Simulation summary

crystal & symmetry & case & theory & remark & ω_max(Γ) [cm⁻¹] & experiment \\
\hline
double perovskite Sr2AlTaO6 & Fm-3m & +3% biaxial strain in the (110) plane, other dimensions held & DFT (PBEsol) & without LO-TO splitting & 792 & - \\
SiC (carborundum) & #24 & - & DFT (PBEsol) & without LO-TO splitting & 864 & SiC (3-layer polytype, F-43m): highest zone-centre phonon 795 cm⁻¹ (Raman) \\